First-principles data

Q: What does DFT-LDA give for neutral H_i in ordered Sn0.25Ge0.75 (P3m1) (32-atom cell)?
A: The maximum host-atom displacement is 0.177 Å.

Q: What does DFT (r2SCAN) give for Pb3Sn2Ge5 (C2)?
A: The DOS within ~0.4 eV of E_F is 0.098 states/eV per atom.

Task: estimate the DFT (r2SCAN) result for the NiVSi(110) surface (F-43m) (3.9 Å film).
Answer: maximum atom-resolved spin moment 1.266 Bohr magnetons

Task: estimate the DFT (PBE) result for P_S (site 1 of 4) in Zn3Cd3S4Se2 (P3m1) (1 in 12).
Answer: theoretical widest DOS gap near the Fermi level E_F 0.898 eV and theoretical ε(lowest unoccupied) − ε(highest occupied) 0.000 eV

Task: estimate the revPBE result for a (0001)-oriented slab of Co (about 14 Å thick).
Answer: E_vac − E_F 4.81 eV

Task: estimate the PET-MAD-S 1.6 (machine-learned potential) result for a sheet of In2TeSe.
Answer: ΔH_f -0.55 eV atom⁻¹

Task: estimate the DFT-LDA result for P_Se in Mg3S2Se (P-3m1) (1 in 4) (remark: doubtful: the moment doesn't fit the electron count, so bands are partly filled on this k-mesh).
Answer: net μ_spin per cell 0.556 Bohr magnetons and maximum atom-resolved spin moment 0.145 Bohr magnetons

Task: estimate the r2SCAN+D3(BJ) result for As_Se in SiSeS (Pban) (1 in 16).
Answer: theoretical ε(lowest unoccupied) − ε(highest occupied) 0.962 eV

Q: What does DFT-LDA give for ScMg3 (Imm2) (remark: doubtful: it includes the strain energy of another functional's geometry)?
A: The ΔH_f is 0.03 eV atom⁻¹.

Task: estimate the LAK result for V2TaNbO8 (Imm2) (remark: doubtful: it includes the strain energy of another functional's geometry).
Answer: ΔH_f -2.94 eV atom⁻¹

Q: What does WC give for the ordered Sc0.5Al0.5N(11-20) surface (P3m1) (10.0 Å film)?
A: The conduction band minimum below the vacuum level is 1.70 eV.

Q: What does revPBE give for the (0001) surface of corundum-type In2O3 (R-3c) (14.6 Å film)?
A: The conduction band minimum below the vacuum level is 4.85 eV.
As measured, In2O3 (Ia-3) has an electron affinity of 4.5 eV.

Task: estimate the PBE+D3(BJ) result for neutral V_W in WTaS4 (P-6m2) (24-atom cell).
Answer: DOS within ~0.4 eV of E_F 0.636 states/eV per atom

Q: What does WC give for the (11-20) surface of BaS (P63/mmc) (6.6 Å film)?
A: The ionization potential (IP) is 3.40 eV.
Experimentally, BaS (cubic, Fm-3m) has an ionisation energy of 4.9 eV (298 K, photoelectric threshold).

Q: What does DFT (r2SCAN) give for ordered In0.5Al0.5P (Cm)?
A: The bulk modulus is 79 GPa.

Task: estimate the DFT (r2SCAN) result for neutral Zr_i in ordered Zr0.5Ti0.5Se2 (P2/m) (under +2.4% of biaxial strain in the (100) plane, 24-atom cell).
Answer: DOS within ~0.4 eV of E_F 0.429 states/eV per atom

Q: What does DFT (PBEsol) give for Pb_In in ordered Sc0.4In0.2Al0.4N (R3m) (1 in 4)?
A: The substitutional energy is 2.66 eV.

Q: What does DFT (PBE) give for a (110) film of HfCo (about 9 Å thick, with Fe for the outermost Hf)?
A: The DOS within ~0.2 eV of E_F is 0.846 states/eV per atom, the spin polarization near the Fermi level is -33.57 % and the maximum atom-resolved spin moment is 2.939 Bohr magnetons.

Q: What does DFT (PBEsol) give for the MoW6(110) surface (C2/m) (8.7 Å film)?
A: The surface energy is 3.79 J m-2.

Q: What does mBJ give for neutral Li_i in ordered Ge0.125Si0.875 (C2/m) (32-atom cell)?
A: The theoretical widest DOS gap near the Fermi level E_F is 1.226 eV and the theoretical ε(lowest unoccupied) − ε(highest occupied) is 0.000 eV.

Task: estimate the vdW-DF2 result for CdI2-type FeI2.
Answer: DOS within ~0.4 eV of E_F 0.890 states/eV per atom and maximum atom-resolved spin moment 3.439 Bohr magnetons
Measurements on it find an ordered moment of 3.7 μB (for Fe).

Task: estimate the DFT (PBE) result for LiSbSeS (Pm).
Answer: frequency of the highest optical mode at Γ in the computed cell 335.3 1/cm

Task: estimate the DFT (r2SCAN) result for ordered Zn0.25Cd0.75S0.375Se0.625 (Cm) (remark: doubtful: it includes the strain energy of another functional's geometry).
Answer: ΔH_f -0.78 eV atom⁻¹

Q: What does HSE06@PBE give for a (110)-oriented slab of ordered Mg0.5Zn0.5O (about 8 Å thick ({100} on the underlying cubic axes))?
A: The theoretical E_g is 3.01 eV.